DFT (LDA) predicts that CaReF6 (space group R-3) (-1% biaxial strain in the (11-20) plane) has a largest spin moment on one atom of 2.438 μB. rVV10 gives MoVSe$_{4}$ (space group P$\bar{6}$m2) a largest spin moment on one atom of 0.943 μB. DFT (r2SCAN) gives NiS2 (space group Pa-3) (on the lattice of AgS2) a largest spin moment on one atom of 1.507 μB. Measurements on unstrained NiS2 (phase not stated) find an ordered moment of 1.17 μB (for Ni, composite of 1.0 and 0.6 muB components, below weak-ferromagnetic transition, non-unique structure, neutron diffraction). r2SCANh gives TiCrSi$_{3}$C$_{5}$ (space group P3m1) a largest spin moment on one atom of 2.057 μB. r2SCAN+D3(BJ) gives CaMgVI6 (space group P312) (+2% biaxial strain in the (0001) plane, other dimensions held) a largest spin moment on one atom of 2.805 μB, an energy relative to the unstrained cell of 4.929 meV/atom and a mean in-plane stress, positive in tension of 1.056 GPa. hybrid DFT (HSE06) predicts that pyrochlore V$_{2}$Lu$_{2}$O$_{7}$ (space group Fd$\bar{3}$m) (under an applied pressure of 6 GPa) has a largest spin moment on one atom of 0.871 μB. Experimentally, V2Lu2O7 (Fd-3m) at ambient pressure has an ordered moment of 0.95 μB (powder, for V, 5 K, SQUID saturation moment per V). BLYP gives ZnCoSr$_{2}$O$_{2}$Se$_{2}$ (space group P3m1) (remark: not the ground state) a largest spin moment on one atom of 2.431 μB. PBEsol0 predicts that CuAcTeO$_{6}$ (space group P312) (shear strain of +3.6% between the [11$\bar{2}$0] and [0001] directions) has a largest spin moment on one atom of 1.020 μB. r2SCAN+rVV10 predicts that Mn2CoAl (space group F-43m) (-1.5% biaxial strain in the (110) plane) (remark: doubtful: the run may have ended in a false, metastable or unconverged electronic or spin state) has a largest spin moment on one atom of 3.634 μB. HISS gives SrCuO6I (space group P312) (-0.75% uniaxial strain along [1-100]) a largest spin moment on one atom of 1.156 μB, an energy relative to the unstrained cell of 0.394 meV/atom and a uniaxial stress, positive in tension of -1.286 GPa. DFT (r2SCAN) predicts that VTl2F4 (space group I4/mmm) (+2.4% biaxial strain in the (001) plane) has a largest spin moment on one atom of 2.382 μB, an energy relative to the unstrained cell of 5.864 meV/atom and a mean in-plane stress, positive in tension of 2.302 GPa. DFT (r2SCAN) predicts that ferric niobate (space group Pnc2) (remark: not the ground state) has a largest spin moment on one atom of 4.053 μB. hybrid DFT (HSE06) predicts that ZrNiO$_{3}$ (space group R$\bar{3}$) (+1% (10$\bar{1}$0) biaxial strain) has a largest spin moment on one atom of 1.759 μB, an energy relative to the unstrained cell of 1.772 meV/atom and a mean in-plane stress, positive in tension of 2.482 GPa. DD-PBE0 gives RuLiF$_{6}$ (space group P312) (+1% (11$\bar{2}$0) biaxial strain) a largest spin moment on one atom of 1.977 μB. LDA+U predicts that GdOF (space group P4/nmm) has a largest spin moment on one atom of 6.861 μB. r2SCAN+SOC predicts that Ba2ScRuO6 (space group Fm-3m) (remark: not the ground state) has a largest spin moment on one atom of 1.983 μB and a largest orbital moment on one atom, in size of 0.019 μB. In experiments on Ba2ScRuO6 (Fm-3m), the ordered moment is 2.04 μB (for Ru, 3 K, neutron powder diffraction). DFT (r2SCAN) predicts that ZrNiF$_{6}$ (space group R$\bar{3}$) has a largest spin moment on one atom of 1.783 μB. MS-B86bl predicts that rhombohedral bismuth iron oxide (-1% (10$\bar{1}$0) biaxial strain) has a largest spin moment on one atom of 3.899 μB. Experiment gives unstrained BiFeO3 (perovskite, R3c) an ordered moment of 3.7 μB (for Fe, neutron diffraction). DFT (LDA) predicts that manganese(IV) oxide (space group Pnnm) (under an applied pressure of 4.5 GPa) has a largest spin moment on one atom of 2.811 μB. Experiment gives MnO2 (P42/mnm) at ambient pressure an ordered moment of 2.34 μB (for Mn). r2SCAN-L predicts that Fe$_{2}$GaV (space group P4/mmm) (cell parameters taken from VGaRu$_{2}$) (remark: doubtful) has a largest spin moment on one atom of 2.110 μB. DFT (PBEsol) predicts that TiVSn2O8 (space group Immm) has a largest spin moment on one atom of 0.822 μB. r2SCAN+D3(BJ)-ATM predicts that caesium hexafluoroosmate(V) (space group R$\bar{3}$) (-3% uniaxial deformation along [1$\bar{1}$00]) has a largest spin moment on one atom of 1.672 μB, an energy relative to the unstrained cell of 1.695 meV/atom and a uniaxial stress, positive in tension of -1.114 GPa. mBJ gives RuLaBa$_{2}$O$_{6}$ (space group R$\bar{3}$) (remark: not the ground state) a largest spin moment on one atom of 2.114 μB. In the lab, RuLaBa2O6 (P-1) shows an ordered moment of 1.96 μB (powder, for Ru, neutron diffraction). MS0 gives RhNiF$_{6}$ (space group R$\bar{3}$) a largest spin moment on one atom of 1.794 μB.